Crystal, Symmetry, System, expt., Functional, Remark, Highest phonon wavenumber at q = 0 (without LO–TO splitting) [cm⁻¹]
Pd2Co3, R-3m, -, -, MACE-MPA-0 (machine-learned potential), without LO-TO splitting, 246
NbTiS4, P-6m2, -, -, GFN1-xTB (tight binding), without LO-TO splitting, 344
SiGe, P-3m1, -, "Si0.5Ge0.5 (diamond-type random alloy, Fd-3m): highest zone-centre phonon 490 cm⁻¹ (film, 300 K, Raman scattering)", GFN1-xTB (tight binding), without LO-TO splitting, 436
CdHgSe2, P3m1, -4.5% biaxial strain in the (11-20) plane, -, Stillinger-Weber (force field), without LO-TO splitting, 261
ZnSnPAs, Pmm2, +0.5% uniaxial strain along [010], -, rev-vdW-DF2, without LO-TO splitting, 301
Ge4SeSTe2, P2/m, -, -, MACE-MPA-0 (machine-learned potential), without LO-TO splitting, 176
CuAlI4, -, "sheet, +1% biaxial strain in its plane", -, PBE, without LO-TO splitting, 285
CdHgSeTe, P3m1, -, -, PBE, without LO-TO splitting, 161
K2ClBr, R-3m, +1.5% biaxial strain in the (0001) plane, -, PET-OMat-S (machine-learned potential), without LO-TO splitting, 134
zinc thioindate, I-4, -, -, SevenNet-l3i5 (machine-learned potential), without LO-TO splitting, 309
zincblende gallium mononitride, F-43m, +0.75% uniaxial strain along [111], unstrained GaN (F-43m): highest zone-centre phonon 552 cm⁻¹, PBE, without LO-TO splitting, 512
LuSc3Ga2Al2O12, R3, -, -, PBE, without LO-TO splitting, 682
W2MoVS8, Pmm2, -, -, GFN1-xTB (tight binding), without LO-TO splitting, 435
AgCuCl2, P3m1, -, -, GFN1-xTB (tight binding), without LO-TO splitting, 261
Mg3Cd4HgSe8, Pm, -, -, revPBE+D3, without LO-TO splitting, 317
GaSe, -, "sheet, -3% uniaxial strain in its plane, at right angles to a shortest lattice vector", -, MACE-MPA-0 (machine-learned potential), without LO-TO splitting, 285
AuGaAsCl, I212121, -, -, PBE, without LO-TO splitting, 280
Bi2Pd, I4/mmm, -1.2% biaxial strain in the (001) plane, -, PBE+D3(BJ), without LO-TO splitting, 110
zirconium nitride fluoride, F-43m, +0.5% uniaxial strain along [001], -, PBEsol, without LO-TO splitting, 522
PdLi3, Pm-3m, -, -, MACE-MPA-0 (machine-learned potential), without LO-TO splitting, 383
InScN2, P4/mmm, on the lattice of YScN2, -, PBEsol, without LO-TO splitting, 466
TiPBr, P-6m2, -, -, LDA, without LO-TO splitting, 450
KAlZr2O6, Amm2, -, -, SevenNet-l3i5+D3(BJ) (machine-learned potential), without LO-TO splitting, 846
RbN2, I4/mmm, -, -, r2SCAN, without LO-TO splitting, 2003